Task: estimate the HSE result for monoclinic GeO8Si3 (C2/m) (biaxially strained by +2.25% in the (010) plane).
Answer: calculated Eg^dir 5.347 eV

Q: What does HSE06@PBE give for tetragonal Al2LaLuO6 (P4/mmm) (external pressure of 7.5 GPa)?
A: The calculated Eg^dir is 5.497 eV.

Q: What does PBE+D3(BJ) give for trigonal AgCl6Cs2Ga (P-3m1)?
A: The calculated Eg^dir is 2.330 eV.

Task: estimate the GW (G0W0@PBEsol) result for orthorhombic Ge2SSe (Pmc21) (biaxially strained by +2.4% in the (001) plane).
Answer: calculated Eg^dir 1.626 eV
When unstrained Ge2SSe (alloy, Pnma) is measured, the smallest direct gap is 1.38 eV (polarised absorption and photoreflectance).

Task: estimate the HSE06@PBE result for rhombohedral boron subphosphide (R-3m) (biaxially strained by +2% in the (10-10) plane).
Answer: calculated Eg^dir 3.441 eV

Q: What does GGA-PBE give for zinc-blende hafnium carbide?
A: The calculated Eg^dir is 0.299 eV.

Q: What does r²SCAN give for orthorhombic GeMg3O4 (Cmmm)?
A: The calculated Eg^dir is 2.696 eV.

Task: estimate the WC result for α-lithium oxide (biaxially strained by +1.2% in the (110) plane).
Answer: calculated Eg^dir 4.835 eV

Task: estimate the GGA-PBE result for rhombohedral HfO6SiZn2 (R3).
Answer: calculated Eg^dir 3.544 eV

Task: estimate the revPBE result for cubic Ca2HfO6Sn (Fm-3m) (using the Sr2HfSnO6 cell parameters).
Answer: calculated Eg^dir 3.697 eV

Task: estimate the mBJ result for Zn2SSe (P3m1).
Answer: calculated Eg^dir 2.990 eV

Q: What does HSE06@PBE give for cubic magnesium phosphide (Pn-3m)?
A: The calculated Eg^dir is 1.916 eV.
Measurements on Mg3P2 (Ia-3) find a band gap of 1.6 eV (approximate value).